Compound & Space group & Case & observed & Functional & Remark & Result \\
\hline
anti-Ruddlesden-Popper Ba4Sb2O & I4/mmm & -1.5% uniaxial strain along [110] & - & MACE-MPA-0 (machine-learned potential) & - & strain energy 1.432 meV per atom; uniaxial stress (tension positive) -0.829 GPa \\
Ru5GeSi4 & #166 & sheared by +3.6% between the [1-100] and [11-20] axes & - & r2SCAN meta-GGA & - & mean NN distance 2.501 Å; shortest bond length from Ge to its first coordination sphere 2.526 Å; longest Ge–neighbour distance in the first coordination sphere 2.588 Å \\
C15 Mo2Zr & - & - & volume = 18.15 Å³/atom (diffraction) & EAM (force field) & - & cell volume per atom 18.1 Å3/atom \\
VGeSi & #22 & - & - & r2SCAN meta-GGA & - & ΔHf -0.23 eV/atom \\
AlInGa3N5 & #8 & - & - & PET-OMAD-S+D3(BJ) (machine-learned potential) & without LO-TO splitting & highest-frequency Γ mode without LO–TO splitting 667 cm^-1 \\
ZnCdF4 & - & ultrathin sheet & - & HSE06 hybrid DFT & - & ionization energy 10.53 eV \\
hexagonal tungsten(IV) sulfide & - & - & volume = 17.68 Å³/atom (diffraction) & rVV10 & - & cell volume per atom 18.6 Å3/atom \\
hexagonal yttrium monoaluminate & #194 & - & YAlO3 (perovskite, Pnma): formation enthalpy = -1813.4 kJ/mol (298 K) & DFT (PBE) & - & ΔHf -3.26 eV/atom \\
Sr2WTeO8 & I-4 & - & - & SevenNet-0 (machine-learned potential) & - & cell volume per atom 15.5 Å3/atom \\
h-scandium(III) nitride & #194 & - & - & DFT (PBE) & - & lowest q = 0 optical phonon frequency ν_opt (minus sign if imaginary) 229.9 cm^-1 \\
magnesium selenate (MgSeO4) & #63 & (001) plane strained biaxially by +1.5% & - & PBEsol+D3(BJ) & - & cell volume per atom 12.1 Å3/atom \\
CaBaSb4O12 & #162 & (0001) plane strained biaxially by -1.6% & - & DFT (PBEsol) & - & lattice constant a 5.220 Å; c 10.99 Å; D_calc 5.486 g cm⁻³; mean NN distance 2.054 Å; shortest bond length from Sb to its first coordination sphere 1.990 Å; longest Sb–neighbour distance in the first coordination sphere 2.002 Å \\